Calculated properties

LuO6Pb2Ta (P4/mmm); revTPSS; calculated band gap 1.35 eV
Al2PSb (P-4m2), [100] axis strained by +2.4%, remaining dimensions unchanged; PET-OMat-S (machine-learned potential) (remark: without LO-TO splitting); highest zone-center phonon frequency 363 cm-1
defect chalcopyrite CdIn2Te4 (I-4), at the lattice parameters of CdGa2Te4; PBEsol0; calculated band gap 2.08 eV; vs experimental value: unstrained CdIn2Te4 (I-4): band gap = 1.27 eV (optical absorption)
tetragonal O3PbTi (P4mm), [001] axis strained by +3.6%, remaining dimensions unchanged; SevenNet-l3i5 (machine-learned potential); energy relative to the unstrained cell 2.588 meV/atom; uniaxial stress, positive in tension 1.602 GPa
AgAlTa6 (Pm-3), +1.5% isotropic strain within the (001) plane; DFT-LDA; calculated band gap 0.00 eV
cubic O3W, -3% biaxial strain parallel to (110), zero out-of-plane strain; PET-OMAD-S (machine-learned potential); energy relative to the unstrained cell 46.17 meV/atom; mean in-plane stress, positive in tension -19.29 GPa
GaInO3 (R3c), +3% biaxial strain parallel to (0001), zero out-of-plane strain; DFT (PBEsol); mean distance to the nearest neighbour 2.015 Å; shortest distance from O to its first shell of neighbours 1.978 Å; longest distance from O to its first shell of neighbours 2.272 Å
Nb5Ta3 (Pmmm); DFT (PBEsol); density of states within about 0.2 eV of the Fermi level 1.421 states/eV per atom
GeO4Zr (P21/c); DFT (PBE); volume 11.4 Å³/atom; vs experimental value: GeO4Zr (I41/a): volume = 10.41 Å³/atom (diffraction)
F6MnNa2 (Fm-3m); MACE-MPA-0 (machine-learned potential); longitudinal speed of sound in a polycrystal 3.270 km/s; transverse speed of sound in a polycrystal 1.435 km/s; elastic Debye temperature 201.2 K
SrRuO3 (I4/mcm); DFT (PBE); volume 12.4 Å³/atom; vs experimental value: SrRuO3 (Pnma): volume = 12.08 Å³/atom (diffraction)
Fe2Pd (C2/m); PET-OMat-S (machine-learned potential) (remark: not the ground state; doubtful: it relaxed to a cell whose proportions differ from the given one's by over 8%); formation energy 0.01 eV/atom